Measurements on ZnCN2 (I-42d) find a volume of 13.16 Å³/atom (293 K, diffraction). Calculations on ZnCN₂ (R3̄m) with PET-MAD-S 1.6 (machine-learned potential) yield a volume of 10.6 Å³/atom.

With r²SCAN, we obtain for Cs2K3NaH4Br2 (Amm2) a density of 2.420 g/cm³, a mean distance to the nearest neighbour of 2.767 Å, a lattice constant a of 6.968 Å, a lattice constant b of 6.965 Å, a lattice constant c of 16.11 Å and a mean distance from the Br site to its 2 nearest neighbours of 3.197 Å.